First-principles data

When orthorhombic GaMnBiO5 [Pbam] (temperature: 300) is calculated with HSE (remark: without scattering by spins), the BTE-calculated κ_latt in the direction of easiest heat flow at 300 K (DFT-HSE06) is 3.70 W/(m K), the directionally averaged lattice thermal conductivity κ_L of the isotopically pure crystal at 300 K from the HSE06 phonon BTE is 3.42 W/(m K), the κ_lat (a axis, 300 K, HSE06 BTE) is 3.33 W/(m K), the bb component of the lattice thermal conductivity tensor at 300 K (BTE with HSE06 force constants) is 3.18 W/(m K) and the HSE06 lattice thermal conductivity κ_lat in the c direction at 300 K from the phonon Boltzmann equation is 3.70 W/(m K). We ran HSE on monoclinic CaNaKSiS4 [P2_1] (temperature: 300) and found that its BTE-calculated κ_latt in the direction of easiest heat flow at 300 K (DFT-HSE06) is 0.81 W/(m K), its directionally averaged lattice thermal conductivity κ_L of the isotopically pure crystal at 300 K from the HSE06 phonon BTE is 0.65 W/(m K), its τ_4ph⁻¹/τ_tot⁻¹ for heat-carrying phonons at T = 300 K (HSE06, Boltzmann equation) is 17.9 %, its HSE06 BTE mean free path Λ_50 at 50% thermal conductivity accumulation at 300 K is 5.6 nm, its κ_lat (a axis, 300 K, HSE06 BTE) is 0.81 W/(m K) and its bb component of the lattice thermal conductivity tensor at 300 K (BTE with HSE06 force constants) is 0.46 W/(m K). When monoclinic sodium aurate [C2/m] (temperature: 300) is calculated with HSE, the BTE-calculated κ_latt in the direction of easiest heat flow at 300 K (DFT-HSE06) is 39.13 W/(m K), the directionally averaged lattice thermal conductivity κ_L of the isotopically pure crystal at 300 K from the HSE06 phonon BTE is 15.48 W/(m K), the τ_4ph⁻¹/τ_tot⁻¹ for heat-carrying phonons at T = 300 K (HSE06, Boltzmann equation) is 15.6 %, the HSE06 BTE mean free path Λ_50 at 50% thermal conductivity accumulation at 300 K is 37.2 nm, the κ_lat (a axis, 300 K, HSE06 BTE) is 2.88 W/(m K) and the bb component of the lattice thermal conductivity tensor at 300 K (BTE with HSE06 force constants) is 39.13 W/(m K). When beta-yttrium disilicate (temperature: 300) is calculated with HSE, the BTE-calculated κ_latt in the direction of easiest heat flow at 300 K (DFT-HSE06) is 11.45 W/(m K), the directionally averaged lattice thermal conductivity κ_L of the isotopically pure crystal at 300 K from the HSE06 phonon BTE is 9.43 W/(m K), the τ_4ph⁻¹/τ_tot⁻¹ for heat-carrying phonons at T = 300 K (HSE06, Boltzmann equation) is 12.7 %, the HSE06 BTE mean free path Λ_50 at 50% thermal conductivity accumulation at 300 K is 51.4 nm, the κ_lat (a axis, 300 K, HSE06 BTE) is 11.41 W/(m K) and the bb component of the lattice thermal conductivity tensor at 300 K (BTE with HSE06 force constants) is 7.25 W/(m K). Experiment gives Y2Si2O7 (C2/m) a thermal conductivity of 6.3 W/(m K) (polycrystal, 295 K, steady-state thermoreflectance). When orthorhombic GdAlB2O6 [Ibam] (temperature: 300) is calculated with HSE (remark: without scattering by spins), the BTE-calculated κ_latt in the direction of easiest heat flow at 300 K (DFT-HSE06) is 5.34 W/(m K), the directionally averaged lattice thermal conductivity κ_L of the isotopically pure crystal at 300 K from the HSE06 phonon BTE is 4.93 W/(m K), the κ_lat (a axis, 300 K, HSE06 BTE) is 5.26 W/(m K), the bb component of the lattice thermal conductivity tensor at 300 K (BTE with HSE06 force constants) is 3.99 W/(m K) and the HSE06 lattice thermal conductivity κ_lat in the c direction at 300 K from the phonon Boltzmann equation is 5.34 W/(m K). When Lu2O2(O2) [P21/c] (temperature: 300) is calculated with HSE, the BTE-calculated κ_latt in the direction of easiest heat flow at 300 K (DFT-HSE06) is 13.17 W/(m K), the directionally averaged lattice thermal conductivity κ_L of the isotopically pure crystal at 300 K from the HSE06 phonon BTE is 11.87 W/(m K), the τ_4ph⁻¹/τ_tot⁻¹ for heat-carrying phonons at T = 300 K (HSE06, Boltzmann equation) is 3.6 %, the HSE06 BTE mean free path Λ_50 at 50% thermal conductivity accumulation at 300 K is 63.7 nm, the κ_lat (a axis, 300 K, HSE06 BTE) is 13.04 W/(m K) and the bb component of the lattice thermal conductivity tensor at 300 K (BTE with HSE06 force constants) is 12.23 W/(m K). When trigonal Be3PoTe2 [P3m1] (temperature: 300) is calculated with HSE, the BTE-calculated κ_latt in the direction of easiest heat flow at 300 K (DFT-HSE06) is 52.93 W/(m K), the directionally averaged lattice thermal conductivity κ_L of the isotopically pure crystal at 300 K from the HSE06 phonon BTE is 64.65 W/(m K), the τ_4ph⁻¹/τ_tot⁻¹ for heat-carrying phonons at T = 300 K (HSE06, Boltzmann equation) is 8.8 %, the HSE06 BTE mean free path Λ_50 at 50% thermal conductivity accumulation at 300 K is 143.4 nm, the κ_lat (a axis, 300 K, HSE06 BTE) is 52.93 W/(m K) and the bb component of the lattice thermal conductivity tensor at 300 K (BTE with HSE06 force constants) is 52.93 W/(m K). When W2Be2C3 [P63/mmc] (temperature: 300) is calculated with HSE (remark: without scattering by electrons; metallic, and in good metals electrons carry most of the heat; the lattice part leaves out scattering by electrons, so may be too high), the BTE-calculated κ_latt in the direction of easiest heat flow at 300 K (DFT-HSE06) is 137.81 W/(m K), the directionally averaged lattice thermal conductivity κ_L of the isotopically pure crystal at 300 K from the HSE06 phonon BTE is 118.27 W/(m K), the κ_lat (a axis, 300 K, HSE06 BTE) is 137.81 W/(m K), the bb component of the lattice thermal conductivity tensor at 300 K (BTE with HSE06 force constants) is 137.81 W/(m K) and the HSE06 lattice thermal conductivity κ_lat in the c direction at 300 K from the phonon Boltzmann equation is 41.33 W/(m K). We ran HSE on Ca2Pt3O8 [R-3m] (temperature: 300) and found that its BTE-calculated κ_latt in the direction of easiest heat flow at 300 K (DFT-HSE06) is 36.83 W/(m K), its directionally averaged lattice thermal conductivity κ_L of the isotopically pure crystal at 300 K from the HSE06 phonon BTE is 30.35 W/(m K), its τ_4ph⁻¹/τ_tot⁻¹ for heat-carrying phonons at T = 300 K (HSE06, Boltzmann equation) is 3.1 %, its HSE06 BTE mean free path Λ_50 at 50% thermal conductivity accumulation at 300 K is 136.0 nm, its κ_lat (a axis, 300 K, HSE06 BTE) is 36.83 W/(m K) and its bb component of the lattice thermal conductivity tensor at 300 K (BTE with HSE06 force constants) is 36.83 W/(m K). We ran HSE on calcite-type gallium borate (temperature: 300) and found that its BTE-calculated κ_latt in the direction of easiest heat flow at 300 K (DFT-HSE06) is 15.89 W/(m K), its directionally averaged lattice thermal conductivity κ_L of the isotopically pure crystal at 300 K from the HSE06 phonon BTE is 15.94 W/(m K), its τ_4ph⁻¹/τ_tot⁻¹ for heat-carrying phonons at T = 300 K (HSE06, Boltzmann equation) is 3.0 %, its HSE06 BTE mean free path Λ_50 at 50% thermal conductivity accumulation at 300 K is 34.7 nm, its κ_lat (a axis, 300 K, HSE06 BTE) is 15.52 W/(m K) and its bb component of the lattice thermal conductivity tensor at 300 K (BTE with HSE06 force constants) is 15.52 W/(m K). When tetragonal hafnium silicate [I4_1/amd] (temperature: 300) is calculated with HSE, the BTE-calculated κ_latt in the direction of easiest heat flow at 300 K (DFT-HSE06) is 22.13 W/(m K), the directionally averaged lattice thermal conductivity κ_L of the isotopically pure crystal at 300 K from the HSE06 phonon BTE is 20.10 W/(m K), the τ_4ph⁻¹/τ_tot⁻¹ for heat-carrying phonons at T = 300 K (HSE06, Boltzmann equation) is 3.1 %, the HSE06 BTE mean free path Λ_50 at 50% thermal conductivity accumulation at 300 K is 82.8 nm, the κ_lat (a axis, 300 K, HSE06 BTE) is 18.88 W/(m K) and the bb component of the lattice thermal conductivity tensor at 300 K (BTE with HSE06 force constants) is 18.88 W/(m K). In the lab, it shows a thermal conductivity of 11 W/(m K) (polycrystal, 295 K). We ran HSE on trigonal Mg2CaP2 [P-3m1] (temperature: 300) and found that its BTE-calculated κ_latt in the direction of easiest heat flow at 300 K (DFT-HSE06) is 8.40 W/(m K), its directionally averaged lattice thermal conductivity κ_L of the isotopically pure crystal at 300 K from the HSE06 phonon BTE is 8.25 W/(m K), its τ_4ph⁻¹/τ_tot⁻¹ for heat-carrying phonons at T = 300 K (HSE06, Boltzmann equation) is 5.5 %, its HSE06 BTE mean free path Λ_50 at 50% thermal conductivity accumulation at 300 K is 28.9 nm, its κ_lat (a axis, 300 K, HSE06 BTE) is 8.40 W/(m K) and its bb component of the lattice thermal conductivity tensor at 300 K (BTE with HSE06 force constants) is 8.40 W/(m K). When cubic YbS2 [Pa-3] (temperature: 300) is calculated with HSE, the BTE-calculated κ_latt in the direction of easiest heat flow at 300 K (DFT-HSE06) is 2.35 W/(m K), the directionally averaged lattice thermal conductivity κ_L of the isotopically pure crystal at 300 K from the HSE06 phonon BTE is 2.37 W/(m K), the τ_4ph⁻¹/τ_tot⁻¹ for heat-carrying phonons at T = 300 K (HSE06, Boltzmann equation) is 23.5 %, the HSE06 BTE mean free path Λ_50 at 50% thermal conductivity accumulation at 300 K is 30.7 nm, the κ_lat (a axis, 300 K, HSE06 BTE) is 2.35 W/(m K) and the bb component of the lattice thermal conductivity tensor at 300 K (BTE with HSE06 force constants) is 2.35 W/(m K). We ran HSE on orthorhombic FeNaS2 [Pna2_1] (temperature: 300) (remark: without scattering by spins) and found that its BTE-calculated κ_latt in the direction of easiest heat flow at 300 K (DFT-HSE06) is 2.03 W/(m K), its directionally averaged lattice thermal conductivity κ_L of the isotopically pure crystal at 300 K from the HSE06 phonon BTE is 1.67 W/(m K), its κ_lat (a axis, 300 K, HSE06 BTE) is 1.37 W/(m K), its bb component of the lattice thermal conductivity tensor at 300 K (BTE with HSE06 force constants) is 2.03 W/(m K) and its HSE06 lattice thermal conductivity κ_lat in the c direction at 300 K from the phonon Boltzmann equation is 1.59 W/(m K). We ran HSE on NaZnSb [Pbca] (temperature: 300) and found that its BTE-calculated κ_latt in the direction of easiest heat flow at 300 K (DFT-HSE06) is 1.46 W/(m K), its directionally averaged lattice thermal conductivity κ_L of the isotopically pure crystal at 300 K from the HSE06 phonon BTE is 1.37 W/(m K), its τ_4ph⁻¹/τ_tot⁻¹ for heat-carrying phonons at T = 300 K (HSE06, Boltzmann equation) is 7.0 %, its HSE06 BTE mean free path Λ_50 at 50% thermal conductivity accumulation at 300 K is 15.0 nm, its κ_lat (a axis, 300 K, HSE06 BTE) is 1.46 W/(m K) and its bb component of the lattice thermal conductivity tensor at 300 K (BTE with HSE06 force constants) is 1.32 W/(m K). In the lab, NaZnSb (P4/nmm) shows a thermal conductivity of 1.5 W/(m K) (polycrystal, 100% dense, 295 K, less the electrons' part, total less Wiedemann-Franz part). We ran HSE on 2H-copper scandium oxide (temperature: 300) and found that its BTE-calculated κ_latt in the direction of easiest heat flow at 300 K (DFT-HSE06) is 49.37 W/(m K), its directionally averaged lattice thermal conductivity κ_L of the isotopically pure crystal at 300 K from the HSE06 phonon BTE is 33.36 W/(m K), its τ_4ph⁻¹/τ_tot⁻¹ for heat-carrying phonons at T = 300 K (HSE06, Boltzmann equation) is 8.1 %, its HSE06 BTE mean free path Λ_50 at 50% thermal conductivity accumulation at 300 K is 135.1 nm, its κ_lat (a axis, 300 K, HSE06 BTE) is 23.99 W/(m K) and its bb component of the lattice thermal conductivity tensor at 300 K (BTE with HSE06 force constants) is 23.99 W/(m K). We ran HSE on HoNb3O6 [P6322] (temperature: 300) and found that its BTE-calculated κ_latt in the direction of easiest heat flow at 300 K (DFT-HSE06) is 36.44 W/(m K), its directionally averaged lattice thermal conductivity κ_L of the isotopically pure crystal at 300 K from the HSE06 phonon BTE is 27.96 W/(m K), its τ_4ph⁻¹/τ_tot⁻¹ for heat-carrying phonons at T = 300 K (HSE06, Boltzmann equation) is 2.8 %, its HSE06 BTE mean free path Λ_50 at 50% thermal conductivity accumulation at 300 K is 37.4 nm, its κ_lat (a axis, 300 K, HSE06 BTE) is 36.44 W/(m K) and its bb component of the lattice thermal conductivity tensor at 300 K (BTE with HSE06 force constants) is 36.44 W/(m K). When CsRb5BaSi8O20 [Pm] (temperature: 300) is calculated with HSE, the BTE-calculated κ_latt in the direction of easiest heat flow at 300 K (DFT-HSE06) is 0.53 W/(m K), the directionally averaged lattice thermal conductivity κ_L of the isotopically pure crystal at 300 K from the HSE06 phonon BTE is 0.47 W/(m K), the τ_4ph⁻¹/τ_tot⁻¹ for heat-carrying phonons at T = 300 K (HSE06, Boltzmann equation) is 22.0 %, the HSE06 BTE mean free path Λ_50 at 50% thermal conductivity accumulation at 300 K is 0.9 nm, the κ_lat (a axis, 300 K, HSE06 BTE) is 0.44 W/(m K) and the bb component of the lattice thermal conductivity tensor at 300 K (BTE with HSE06 force constants) is 0.53 W/(m K). When monoclinic NbLi5O5 [C2/m] is calculated with HSE, the BTE-calculated κ_latt in the direction of easiest heat flow at 300 K (DFT-HSE06) is 5.41 W/(m K). We ran HSE on YVO4 [I41/amd] (temperature: 300) and found that its BTE-calculated κ_latt in the direction of easiest heat flow at 300 K (DFT-HSE06) is 11.39 W/(m K), its directionally averaged lattice thermal conductivity κ_L of the isotopically pure crystal at 300 K from the HSE06 phonon BTE is 8.95 W/(m K), its τ_4ph⁻¹/τ_tot⁻¹ for heat-carrying phonons at T = 300 K (HSE06, Boltzmann equation) is 7.3 %, its HSE06 BTE mean free path Λ_50 at 50% thermal conductivity accumulation at 300 K is 21.3 nm, its κ_lat (a axis, 300 K, HSE06 BTE) is 7.72 W/(m K) and its bb component of the lattice thermal conductivity tensor at 300 K (BTE with HSE06 force constants) is 7.72 W/(m K). Measurements on it find a thermal conductivity of 8.9 W/(m K) (in the basal plane, 295 K, quasi-one-dimensional flash method). We ran HSE on cubic AlIrTaLi [F-43m] (temperature: 300) and found that its BTE-calculated κ_latt in the direction of easiest heat flow at 300 K (DFT-HSE06) is 41.25 W/(m K), its directionally averaged lattice thermal conductivity κ_L of the isotopically pure crystal at 300 K from the HSE06 phonon BTE is 41.58 W/(m K), its Γ_4ph/Γ_total of heat-carrying phonons (HSE06, 300 K) is 5 %, its HSE06 BTE mean free path Λ_50 at 50% thermal conductivity accumulation at 300 K is 161.0 nm, its κ_lat (a axis, 300 K, HSE06 BTE) is 41.25 W/(m K) and its bb component of the lattice thermal conductivity tensor at 300 K (BTE with HSE06 force constants) is 41.25 W/(m K). We ran HSE on orthorhombic disilicon dinitride oxide [Imm2] (temperature: 300) and found that its BTE-calculated κ_latt in the direction of easiest heat flow at 300 K (DFT-HSE06) is 123.88 W/(m K), its directionally averaged lattice thermal conductivity κ_L of the isotopically pure crystal at 300 K from the HSE06 phonon BTE is 93.20 W/(m K), its τ_4ph⁻¹/τ_tot⁻¹ for heat-carrying phonons at T = 300 K (HSE06, Boltzmann equation) is 7.2 %, its HSE06 BTE mean free path Λ_50 at 50% thermal conductivity accumulation at 300 K is 84.3 nm, its κ_lat (a axis, 300 K, HSE06 BTE) is 75.24 W/(m K) and its bb component of the lattice thermal conductivity tensor at 300 K (BTE with HSE06 force constants) is 123.88 W/(m K). We ran HSE on orthorhombic GeSiO4 [Cmmm] (temperature: 300) and found that its BTE-calculated κ_latt in the direction of easiest heat flow at 300 K (DFT-HSE06) is 70.03 W/(m K), its directionally averaged lattice thermal conductivity κ_L of the isotopically pure crystal at 300 K from the HSE06 phonon BTE is 56.03 W/(m K), its τ_4ph⁻¹/τ_tot⁻¹ for heat-carrying phonons at T = 300 K (HSE06, Boltzmann equation) is 2.4 %, its HSE06 BTE mean free path Λ_50 at 50% thermal conductivity accumulation at 300 K is 65.0 nm, its κ_lat (a axis, 300 K, HSE06 BTE) is 49.25 W/(m K) and its bb component of the lattice thermal conductivity tensor at 300 K (BTE with HSE06 force constants) is 41.56 W/(m K). When scheelite-type praseodymium orthovanadate is calculated with HSE, the BTE-calculated κ_latt in the direction of easiest heat flow at 300 K (DFT-HSE06) is 6.23 W/(m K).